formula, symmetry, case, method, volume [Å³ per atom], expt.
LiAlO2, P41212, +0.8% biaxial strain in the (001) plane, DFT-PBE, 11.0, "unstrained LiAlO2 (P41212): volume 10.43 Å³/atom (345 K, diffraction)"